{"formula": "Pb₂Ge₇Si", "sg": "No. 8", "xc": "hybrid DFT (HSE06)", "formation energy [eV/atom]": 0.16}
{"formula": "Ru", "sg": "Pm-3n", "measured": "Ru (P63/mmc): volume 13.57 Å³/atom (diffraction)", "xc": "r2SCAN+rVV10", "volume [Å³/atom]": 13.8}
{"formula": "Hf₂NiIr", "sg": "No. 225", "xc": "PBEsol+DMFT", "computed band gap [eV]": 0.00}
{"formula": "Ca2CdAsSb", "sg": "Cmc21", "case": "on the lattice of Ca2MgAsSb", "xc": "HISS+SOC", "computed smallest direct gap [eV]": 1.450}
{"formula": "BaMnSb", "sg": "No. 129", "xc": "HSEsol", "remark": "not the ground state", "density of states within about 0.2 eV of the Fermi level [states/eV per atom]": 0.373, "spin polarisation near the Fermi level [%]": -85.38, "largest spin moment on one atom [μB]": 4.375}
{"formula": "ScAl₃N₄", "sg": "No. 38", "case": "external pressure of 20 GPa", "xc": "rev-vdW-DF2", "computed band gap [eV]": 2.82}
{"formula": "Mo₂CuRuNi₂Ga₂", "sg": "No. 21", "xc": "DFT (PBEsol)", "density of states within about 0.2 eV of the Fermi level [states/eV per atom]": 0.790, "shear modulus (Hill average) [GPa]": 50.25, "Young's modulus (Hill average) [GPa]": 140.1, "Poisson's ratio (Hill average)": 0.394, "longitudinal speed of sound in a polycrystal [km/s]": 5.416, "transverse speed of sound in a polycrystal [km/s]": 2.266}
{"formula": "CsRb₂Ir₃Te₆", "sg": "No. 8", "xc": "optB88-vdW", "hole mass (harmonic mean over directions) [m_e]": 1.162}
{"formula": "Pb₂AlNbO₆", "sg": "No. 225", "xc": "DFT (PBEsol)", "highest zone-centre vibration of the computed cell [cm⁻¹]": 805.9, "Poisson's ratio (Hill average)": 0.280, "longitudinal speed of sound in a polycrystal [km/s]": 5.982, "transverse speed of sound in a polycrystal [km/s]": 3.305, "elastic Debye temperature [K]": 479.4}
{"formula": "Mo₂CrMn₃", "sg": "No. 166", "case": "(0001)-plane biaxial strain: +0.5%", "xc": "MACE-MPA-0 (machine-learned potential)", "remark": "without LO-TO splitting", "highest zone-center phonon [cm-1]": 250}
{"formula": "Cd₂Sn₃O₈", "sg": "No. 12", "case": "external pressure of 3 GPa", "xc": "hybrid DFT (HSE06)", "computed smallest direct gap [eV]": 3.061}
{"formula": "ZnCu₂SiS₄", "sg": "No. 31", "measured": "volume 18.26 Å³/atom (296 K, diffraction)", "xc": "hybrid DFT (HSE06)", "volume [Å³/atom]": 18.3}
{"formula": "TiCu₃", "sg": "No. 221", "case": "at the lattice parameters of TiPd₃", "xc": "DFT (PBEsol)", "remark": "without LO-TO splitting", "highest zone-center phonon [cm-1]": 184}
{"formula": "In₃SbS₃", "sg": "No. 8", "xc": "DFT (PBEsol)", "lowest optical phonon at the zone centre (negative if imaginary) [cm⁻¹]": 15.98}
{"formula": "Hf₂TiCN₂", "sg": "No. 139", "case": "at the lattice parameters of Hf₂ZrCN₂", "xc": "DFT (r2SCAN)", "resistivity at 300 K [μΩ cm]": 23.7}
{"formula": "HfVPt2", "sg": "Imma", "xc": "DFT (PBEsol)", "volume [Å³/atom]": 16.1}